First-principles data

* Ni₂PtRuGe₄ [Pm]: PW91 electronic DOS in a window of about ±0.2 eV centered on the Fermi energy 0.311 states/eV per atom
* rutile TiO2 [P42/mnm], -0.5% biaxial strain in the (001) plane: WC calculated min. direct gap 1.838 eV; vs expt.: unstrained TiO2 (rutile, P42/mnm): smallest direct gap = 3.2 eV
* cesium bromide [Fm3̄m], on the lattice of RbBr: GW (G0W0 from PBE) calculated bandgap 6.86 eV; vs expt.: unstrained CsBr (CsCl type, Pm-3m): band gap = 7.3 eV (mostly low-temperature values)
* calcium disilicide [Pnma]: DFT-PBEsol V/N 21.5 Å³/atom; vs expt.: CaSi2 (P-3m1): volume = 22.25 Å³/atom (diffraction)
* Pb₂MnSr [I4/mmm]: PET-OMat-S (machine-learned potential) (remark: not the ground state) bulk elastic modulus 27 GPa
* Sr2HfPbO6 [Fm-3m]: DFT-r2SCAN (remark: doubtful) conduction-band effective mass 0.35 m0
* MoNbAs₄ [Cm], +2.4% uniaxial strain along [010], other dimensions held: DFT-PBE electronic DOS in a window of about ±0.2 eV centered on the Fermi energy 0.507 states/eV per atom, E(ε) − E(0) 5.764 meV/atom, longitudinal stress in uniaxial tension (+) or compression (−) 4.270 GPa
* AlIn₂P₃ [P3m1], +1.6% uniaxial strain along [0001]: GLLB-SC harmonic mean of the directional hole effective masses 0.250 m0
* Mo₂RbO₆ [Fd3̄m]: DFT-PBE net magnetic moment μ 0.10 μB/atom
* NiMn3Te4 [C2/m]: DFT-PBE V/N 21.7 Å³/atom
* Cu₂GeSnO₄ [P4mm], on the lattice of Cu2CdSnO4: rev-vdW-DF2 mean nearest-neighbour distance 2.014 Å, Ge-site bond length averaged over the 4 nearest neighbours 2.143 Å
* SnCuO₂, free-standing 2D crystal, +2% uniaxial strain along a shortest lattice vector: DFT-PBEsol (remark: doubtful) WF 5.20 eV
* CoMn [P4/mmm], -3% biaxial strain in the (110) plane, other dimensions held: LDA (VWN) DOS(EF) 1.490 states/eV per atom, average band velocity magnitude at EF 3.048 10⁵ m/s, near-EF spin polarization -0.79 %, largest atomic spin magnetic moment 0.254 Bohr magnetons
* molybdenum disulphide, free-standing 2D crystal, +1.2% biaxial strain in its plane: GFN1-xTB (tight binding) calculated bandgap 1.05 eV
* CoNiSr₂O₆ [P4/mmm], -1.2% biaxial strain in the (100) plane: DFT-PBEsol calculated bandgap 0.00 eV
* ordered InSe₀.₇₅S₀.₂₅ [P3m1]: PBEsol+D3(BJ) enthalpy of formation -0.50 eV/atom